First-principles data

At the HSEsol level, ZrRu4Zn2Ge [P4/mmm] shows a calculated bandgap energy of 0.0 eV.
According to hybrid DFT (HSE06), gallium(III) nitride (GaN) (uniaxial [11-20] strain of -1.2%) has a calculated bandgap energy of 3.2 eV. Experimentally, unstrained GaN (wurtzite, P63mc) has a band gap of 3.44 eV (300 K).
At the hybrid DFT (HSE06) level, indium pyrosilicate (In2Si2O7) [P21/c] shows a calculated bandgap energy of 4.7 eV.
According to hybrid DFT (HSE06), Na2CdGeS4 [I-4] has a calculated bandgap energy of 3.4 eV.
At the hybrid DFT (HSE06) level, Ge3Se4 [Pbam] shows a calculated bandgap energy of 0.0 eV.
At the vdW-DF3-opt1 level, LaAuZn2Sn [I4mm] shows a calculated bandgap energy of 0.0 eV.
At the HISS level, Ga2SSe2 [I41md] shows a calculated bandgap energy of 3.3 eV.
According to hybrid DFT (HSE06), TiPdGe [P-6m2] has a calculated bandgap energy of 0.0 eV.
At the hybrid DFT (HSE06) level, PbGe3Se2Te2 [Cm] shows a calculated bandgap energy of 0.9 eV.
According to DFT-PBEsol, silver gallate (AgGaO2) [I-42d] (uniaxial [110] strain of +2.4%, laterally clamped) has a calculated bandgap energy of 0.0 eV. In experiments on unstrained AgGaO2 (β, cristobalite type), the band gap is 2.18 eV.
At the hybrid DFT (HSE06) level, Y6AlGaSe4 [C2/m] (+1% biaxial strain parallel to (001)) shows a calculated bandgap energy of 0.0 eV.
According to HISS+SOC, AuIn3P2Te2 [P-4m2] has a calculated bandgap energy of 0.4 eV.
At the M05-2X level, ZnPbHg2SeTe3 [Pmm2] (on the lattice of ZnCdHg2SeTe3) shows a calculated bandgap energy of 2.4 eV.
According to HSE12s, Sc4Al3N7 [R3m] has a calculated bandgap energy of 1.5 eV.
At the r2SCAN+D3(BJ) level, SiN2 [Pa-3] (+2% uniaxial strain along [111], other dimensions held) shows a calculated bandgap energy of 5.5 eV.
At the hybrid DFT (HSE06) level, Ag2ZnSiSSe3 [Cm] (-2.4% biaxial strain parallel to (100)) shows a calculated bandgap energy of 1.6 eV.
At the hybrid DFT (HSE06) level, dilithium peroxide (LiO) [P42/mnm] (at 3 GPa) shows a calculated bandgap energy of 5.5 eV. In experiments on LiO (P63/mmc) at ambient pressure, the optical gap is 3.0 eV (powder, 295 K, UV/Vis diffuse reflectance).
At the PBEsol+DMFT level, CaMnCoP2 [I-4m2] shows a calculated bandgap energy of 0.0 eV.
At the MN12-SX level, rhombohedral boron nitride (at 4 GPa) shows a calculated bandgap energy of 5.2 eV. In experiments on BN (3-layer polytype, R3m) at ambient pressure, the optical gap is 5.95 eV (8 K, micro-photoluminescence).
According to HLE17, L12 MnPt3 [Pm-3m] (under biaxial strain of +1.6% in the (110) plane, other dimensions fixed) has a calculated bandgap energy of 0.0 eV.
At the hybrid DFT (HSE06) level, In4GeS3 [I4/mmm] (uniaxial [100] strain of +1%) shows a calculated bandgap energy of 0.0 eV.
According to DFT-PBEsol, cubic indium(III) nitride (under biaxial strain of -4.5% in the (110) plane, other dimensions fixed) has a calculated bandgap energy of 0.0 eV. As measured, unstrained InN (zincblende, F-43m) has a band gap of 0.61 eV (direct).
According to hybrid DFT (HSE06), AuTe2S [Cm] has a calculated bandgap energy of 0.0 eV.
According to HSE03, InGaAl2N4 [I-42m] (under biaxial strain of +2.4% in the (001) plane, other dimensions fixed) has a calculated bandgap energy of 2.6 eV.
According to hybrid DFT (HSE06), Ba3SnS4 [Pmm2] (at 2 GPa) has a calculated bandgap energy of 1.2 eV.
At the DFT (r2SCAN) level, NaBa2TlI6 [R3] shows a calculated bandgap energy of 4.2 eV.
At the DFT-PBEsol level, tetragonal platinum monosulfide shows a calculated bandgap energy of 0.5 eV. Experimentally, it has a band gap of 0.64 eV (tetragonal, B17, polycrystal, thermal gap, p-type).
At the OFR2 level, zirconium monogermanide (ZrGe) [P63/mmc] shows a calculated bandgap energy of 0.0 eV. When ZrGe (Pnma) is measured, the band gap is 0 eV (metallic, no gap).
At the PBEsol+D3(BJ) level, BeZnS2 [P-4m2] (at 6 GPa) shows a calculated bandgap energy of 2.7 eV.
According to DD-PBE0, KAgF2 [P63/mmc] (+3% biaxial strain in the (11-20) plane, other dimensions held) has a calculated bandgap energy of 6.0 eV.
At the hybrid DFT (HSE06) level, MoPt5 [Cmmm] (lattice parameters set to FePt5 values) shows a calculated bandgap energy of 0.0 eV.
According to DD-RSH-CAM+SOC, SrBiS2Cl [C2/m] has a calculated bandgap energy of 2.8 eV.